Calculated properties

1. Cr₂CeSi₂C in P4/mmm: DFT (PBE) largest site-resolved magnetic moment 0.27 μ_B, magnetization 0.00 T, abs((N_↑ − N_↓)/(N_↑ + N_↓)) at E_F 0.0 %, lowest energy among non-FM spin configurations, referenced to FM -2 meV per magnetic atom
2. ZrNI in P2₁/m: DFT-LDA magnetization M 0.0 μB per atom
3. LuOBr in Pmmn: G0W0 from r²SCAN lowest direct E_g^QP (G0W0 from r2SCAN) 6.88 eV, direct QP gap minus fundamental QP gap (G_0W_0 from r2SCAN) 0.00 eV
4. MgSr₂S₃ in P3̄m1: r²SCAN+rVV10 B_0 61 GPa
5. CsHPO₃ in P1̄: HSE06 hybrid DFT computed min. direct gap 6.61 eV
6. Ru₄K₃P₅ in C2/m: r²SCAN+rVV10 ρ 4.39 g/cm3, cohesive energy 4.59 eV per atom, DOS(E_F) 0.274 per eV per atom
7. NiTiAs2O6 in R3: r²SCAN+rVV10 ρ 4.45 g/cm3, formation energy ΔE_cp relative to the most competing phases 26 meV per atom, cohesive energy 5.21 eV per atom
8. Ga₃Fe₃Y₂Se₁₂ in P6₃: r2SCAN meta-GGA (remark: the magnetic order is undecided) largest site-resolved magnetic moment 3.54 μ_B, magnetization 0.11 T, lowest energy among non-FM spin configurations, referenced to FM -282 meV per magnetic atom
9. Fe₈Si₃O₁₆ in P1: r²SCAN+U E_form -2.1 eV per atom
10. SnRhNa in P4/nmm: r2SCAN meta-GGA ρ 6.00 g/cm3, cohesive energy 3.68 eV per atom, DOS(E_F) 0.20 per eV per atom
11. Ag2FeO4 in Fd-3m: r²SCAN+rVV10 volume per atom 12 Å^3/atom
12. CoB in Cmcm, without spin polarization: DFT (PBE) computed energy band gap 0.0 eV [observed: CoB (Pnma): band gap = 0 eV (a metal, no gap)]
13. Li2CaSnS4 in I-42m: r²SCAN+rVV10 ρ 2.97 g/cm3, formation energy ΔE_cp relative to the most competing phases 46 meV per atom, cohesive energy 4.03 eV per atom
14. cubic CsPbCl3 in Pm-3m: r²SCAN+rVV10 ρ 4.16 g/cm3, formation energy ΔE_cp relative to the most competing phases 27 meV per atom, cohesive energy 3.37 eV per atom [observed: density = 4.168 g/cm³ (cubic perovskite, 323 K, X-ray)]
15. Cu₂Y₂O₅ in Pna2₁: r2SCAN meta-GGA E_form -2.5 eV per atom [observed: formation enthalpy = -2210 kJ/mol (powder, 298.15 K)]
16. BeB2C2 in Imm2: HSE06 hybrid DFT magnetization M 0.0 μB per atom
17. Co2GeO4 in Fd-3m: r²SCAN+U largest site-resolved magnetic moment 2.61 μ_B, magnetization 0.00 T, lowest energy among non-FM spin configurations, referenced to FM -1 meV per magnetic atom [observed: ordered moment = 3.2 μB (spinel, for Co, neutron diffraction)]
18. LiYS2 in P212121: r2SCAN meta-GGA ρ 3.23 g/cm3, formation energy ΔE_cp relative to the most competing phases 18 meV per atom, cohesive energy 5.00 eV per atom
19. LiCu(BF4)F2 in C2/m: r2SCAN meta-GGA (remark: the magnetic order is undecided) magnetization M 0.1 μB per atom
20. MnLi₂F₆ in I4₁/amd: r2SCAN meta-GGA (remark: the magnetic order is undecided) magnetization M 0.0 μB per atom
21. Bi2Sn5Te6Se2 in P-3m1: HSE06 hybrid DFT computed min. direct gap 0.43 eV
22. KCrS2 in R-3m: HSE06 hybrid DFT computed min. direct gap 2.88 eV
23. Os₂KO₆ in P4/mmm: r2SCAN meta-GGA (remark: the magnetic order is undecided) largest site-resolved magnetic moment 0.21 μ_B, magnetization 0.00 T, abs((N_↑ − N_↓)/(N_↑ + N_↓)) at E_F 0.0 %, lowest energy among non-FM spin configurations, referenced to FM -3 meV per magnetic atom
24. Ca2Lu2S5 in Amm2: HSE06 hybrid DFT computed energy band gap 1.4 eV
25. MgRb₂I₄ in I4/mmm: r²SCAN+rVV10 E_form -1.5 eV per atom
26. LiNa₂As in P6₃/mmc: HSE06 hybrid DFT computed energy band gap 1.1 eV
27. Cs2AgBiCl6 in P4/mmm: HSEsol volume per atom 32 Å^3/atom [observed: Cs2AgBiCl6 (Fm-3m): volume = 31.43 Å³/atom (293 K, diffraction)]
28. GaCuPt₂ in Fm3̄m: r2SCAN meta-GGA volume per atom 14 Å^3/atom
29. Sr₂PCl in C2/m: r2SCAN meta-GGA E_form -2.0 eV per atom
30. YCrOTe2 in C2/m: r2SCAN meta-GGA volume per atom 22 Å^3/atom
31. Pm2Zn6Si3 in P-62m: r2SCAN meta-GGA volume per atom 18 Å^3/atom
32. AgPN₂ in I4̄2d: HSEsol magnetization M 0.0 μB per atom